Simulation summary

Q: What does GGA-PBE give for ordered In0.75Ga0.25Sb0.25P0.75 (space group R3m)?
A: The crystallographic density D_x is 4.788 g cm⁻³, the average nearest-neighbor distance is 2.529 Å, the cell length a is 8.490 Å, the cell length c is 10.48 Å, the average distance between In and its 4 nearest neighbours is 2.647 Å and the average distance between Ga and its 4 nearest neighbours is 2.499 Å.

Q: What does GGA-PBE give for Zn3Ag (space group P-6m2) (remark: doubtful)?
A: The density of electronic states g(E) within roughly 0.2 eV on either side of the Fermi level is 0.209 states/eV per atom and the mean carrier speed at the Fermi energy is 12.26 10⁵ m/s.

Q: What does PET-OMAD-S (machine-learned potential) give for Li2MgAg4Zn (space group R-3m)?
A: The mean atomic volume is 16 Å³/atom.

Task: estimate the GGA-PBEsol result for Cr2ZnO2Se2 (space group Cm).
Answer: highest spin magnetic moment among all atomic sites 2.499 μ_B

Task: estimate the revPBE+D3(BJ) result for a (0001) slab of K3P (tripotassium phosphide) (space group P63/mmc) (thickness t = 15.2 Å) (remark: doubtful: it includes the strain energy of another functional's geometry).
Answer: γ_surf 0.4 J m-2

Q: What does GGA-PBE give for a (001) slab of CoMnLi2As2 (space group P-4m2) (thickness t = 6.2 Å) (remark: doubtful)?
A: The E_vac − E_F is 2.9 eV.

Task: estimate the SevenNet-0 (machine-learned potential) result for a (110) slab of β1-ZnNi (thickness t = 3.8 Å).
Answer: γ_surf 1.4 J m-2

Q: What does HSE06@PBE give for a (110) slab of 3C-carborundum (space group F-43m) (4.6 Å thick hydrogen-passivated film)?
A: The electron affinity is 2.1 eV.

When InSe (R3m) is measured, the band gap is 1.25 eV (γ, single crystal, 298 K, PL peak energy, exfoliated multilayer flake about 20 nm thick, photoluminescence).
Task: estimate the r²SCAN+D3(BJ) result for gamma-InSe (space group R3m).
Answer: computed maximum gap around the Fermi energy 0.831 eV and computed ε(lowest unoccupied) − ε(highest occupied) 0.831 eV

Q: What does GGA-PBE give for a (111) slab of Cu3Au-type Ni3Mn (thickness t = 6.2 Å)?
A: The density of electronic states g(E) within roughly 0.2 eV on either side of the Fermi level is 1.226 states/eV per atom, the spin polarization around the Fermi energy is -38.74 % and the highest spin magnetic moment among all atomic sites is 3.668 μ_B.

Task: estimate the r²SCAN result for a (111) surface slab of Ir3Hf (~9 Å thick, outermost Hf replaced by Ta).
Answer: E_vac − E_F 5.1 eV

Task: estimate the GGA-PBEsol result for a neutral Cd vacancy in CdZn3S4 (space group P3m1) (32-atom cell, from the pure elements).
Answer: defect formation enthalpy ΔH_f 3.4 eV

Task: estimate the optB88-vdW result for Pb3SnCs4I12 (space group Im-3m) (remark: doubtful: the cell and its end members may not have kept one structure).
Answer: energy relative to the composition-weighted average of CsSnI3 and CsPbI3 in their Pm-3m forms 0.570 meV atom⁻¹

Q: What does PET-OMat-S (machine-learned potential) give for Zn4Cd4SbSe5Te2 (space group P1) (two solute atoms near each other)?
A: The pairwise interaction energy ΔE_int (positive = repulsive) is -0.343 eV.

Task: estimate the optB86b-vdW result for a (100) slab of ZrGeO4 (zirconium orthogermanate) (space group I-4m2) (thickness t = 7.7 Å).
Answer: electron affinity 4.2 eV

Experimentally, SiSe2 (Ibam) has a formation enthalpy of -180 kJ/mol (298 K, thermochemical tables).
Task: estimate the PBE+D3 result for SiSe2 (silicon(IV) selenide) (space group I-42d) (remark: doubtful: it includes the strain energy of another functional's geometry).
Answer: enthalpy of formation -0.4 eV atom⁻¹

Task: estimate the GGA-PBE result for Li3PSe4 (lithium tetraselenophosphate) (space group I-42m).
Answer: crystallographic density D_x 3.240 g cm⁻³, average nearest-neighbor distance 2.370 Å, cell length a 5.963 Å, cell length c 10.60 Å and average distance from Se to the nearest atom 2.239 Å

Task: estimate the GGA-PBEsol result for a (010) slab of ordered Mg0.4Hg0.4Zn0.2Te (space group Cm) (thickness t = 6.8 Å).
Answer: γ_surf 0.3 J m-2

Experiment gives Ba2N (R-3m) a volume of 35.03 Å³/atom (293 K, diffraction).
Q: What does MACE-MPA-0 (machine-learned potential) give for Ba2N (space group R-3m)?
A: The mean atomic volume is 36 Å³/atom.

Task: estimate the LDA result for PtPdSi2 (space group Pmc21).
Answer: cell length a 3.530 Å, unit-cell parameter b 5.937 Å and cell length c 5.515 Å

Q: What does GGA-PBEsol give for ordered In0.5GaAl0.5O3 (space group R3)?
A: The electron band mass is 0.24 mₑ.

Q: What does PBE+D3(BJ) give for an atomically thin sheet of ZrHf2Se6 (space group C2/m) (1-layer)?
A: The energy of cleavage is 0.4 J m-2.

Q: What does GGA-PBEsol give for ordered Li2Zr0.5Ti0.5O3 (space group C2)?
A: The bulk modulus K is 122 GPa.

Task: estimate the PBEsol+D3 result for a (11-20) slab of ordered Ga0.5Al0.5Sb (space group R3m) (thickness t = 11.0 Å).
Answer: ionization potential 4.6 eV

Task: estimate the HSE result for ordered Sn0.125Ge0.125Si0.75 (space group P-42m).
Answer: computed maximum gap around the Fermi energy 0.669 eV and computed ε(lowest unoccupied) − ε(highest occupied) 0.669 eV

In experiments on BaZrO3 (Pm-3m), the band gap is 5.3 eV (cubic perovskite).
Q: What does rev-vdW-DF2 give for cubic barium zirconium oxide?
A: The computed maximum gap around the Fermi energy is 3.247 eV and the computed ε(lowest unoccupied) − ε(highest occupied) is 3.247 eV.

Task: estimate the r²SCAN+rVV10 result for a Sb-for-Te substitution (SbTe) (site 3 of 3) in ordered MgS0.25Te0.75 (space group P3m1) (1/12 substitution) (remark: doubtful: the moment doesn't fit the electron count, so bands are partly filled on this k-mesh).
Answer: M_tot per cell 0.778 μ_B and highest spin magnetic moment among all atomic sites 0.218 μ_B

Task: estimate the GGA-PBEsol result for a (110) slab of ZnBeO2 (space group I-42d) (thickness t = 9.0 Å).
Answer: electron affinity 3.6 eV

Q: What does MACE-MPA-0 (machine-learned potential) give for a (010) slab of MoW2GeSi5 (space group Cm) (thickness t = 4.6 Å)?
A: The γ_surf is 1.8 J m-2.

Task: estimate the LDA result for a neutral Ni vacancy (VNi) in NiCoSi2 (space group Pmm2) (32-atom supercell).
Answer: density of electronic states g(E) within roughly 0.4 eV on either side of the Fermi level 0.435 states/eV per atom, M_tot per cell 0.000 μ_B and highest spin magnetic moment among all atomic sites 0.000 μ_B

Q: What does GGA-PBEsol give for a (10-10) slab of Al3Pt2 (space group P-3m1) (thickness t = 10.9 Å)?
A: The average nearest-neighbor distance is 2.481 Å, the slab thickness between the outermost nuclei is 9.479 Å and the shortest nearest-neighbor distance is 2.439 Å.

Task: estimate the GGA-PBEsol result for the (100) surface of NbPO5 (space group P4/nmm) (16.1 Å film).
Answer: average nearest-neighbor distance 1.606 Å, slab thickness between the outermost nuclei 15.58 Å and shortest nearest-neighbor distance 1.465 Å